compound & symmetry & system & method & remark & result & lab value \\
\hline
Al$_5$Ni$_2$RhRu$_2$ & R$\bar{3}$m & - & DFT (r2SCAN) & - & density of states N(E) averaged over approximately E$_F$ ± 0.2 eV 0.346 states/eV per atom & - \\
Mo$_3$W$_2$ & C2/m & - & DFT (r2SCAN) & - & density of states N(E) averaged over approximately E$_F$ ± 0.2 eV 0.483 states/eV per atom & - \\
1T-TaS$_2$ & - & -2% uniaxial strain along [11-20] & HSE06+D3(BJ) & - & density of states N(E) averaged over approximately E$_F$ ± 0.2 eV 0.383 states/eV per atom; average electron speed at the Fermi level 6.824 10⁵ m/s & - \\
GdRu2Si2 & I4/mmm & - & DFT (r2SCAN) & - & density of states N(E) averaged over approximately E$_F$ ± 0.2 eV 0.456 states/eV per atom; spin polarization P close to the Fermi level -9.72 %; maximum atom-resolved spin moment 7.098 μB & ordered moment = 6.98 μB (tetragonal ThCr2Si2-type, for Gd, 5 K, neutron powder diffraction) \\
Ni$_3$Pt$_4$Cr & I4/mmm & -2.4% uniaxial strain along [001] & DFT (PBEsol) & - & density of states N(E) averaged over approximately E$_F$ ± 0.2 eV 1.462 states/eV per atom; spin polarization P close to the Fermi level 2.00 %; maximum atom-resolved spin moment 2.094 μB; MAE (positive for easy axis) -0.296 meV atom⁻¹; magnetocrystalline anisotropy constant K (K > 0 for an easy axis) -3.681 MJ/m³; orbital contribution to the magnetic moment of the most magnetic element 0.073 μB & - \\
YC & Cmcm & - & rMS-RPBEl & - & density of states N(E) averaged over approximately E$_F$ ± 0.2 eV 0.412 states/eV per atom; average electron speed at the Fermi level 5.040 10⁵ m/s & - \\
AuNi$_2$CrN & P4/mmm & - & DFT (r2SCAN) & not the ground state & density of states N(E) averaged over approximately E$_F$ ± 0.2 eV 0.625 states/eV per atom; spin polarization P close to the Fermi level 8.45 %; maximum atom-resolved spin moment 3.021 μB & - \\
Al$_2$Ni$_2$AgCu & Amm2 & - & DFT-LDA & - & density of states N(E) averaged over approximately E$_F$ ± 0.2 eV 0.448 states/eV per atom & - \\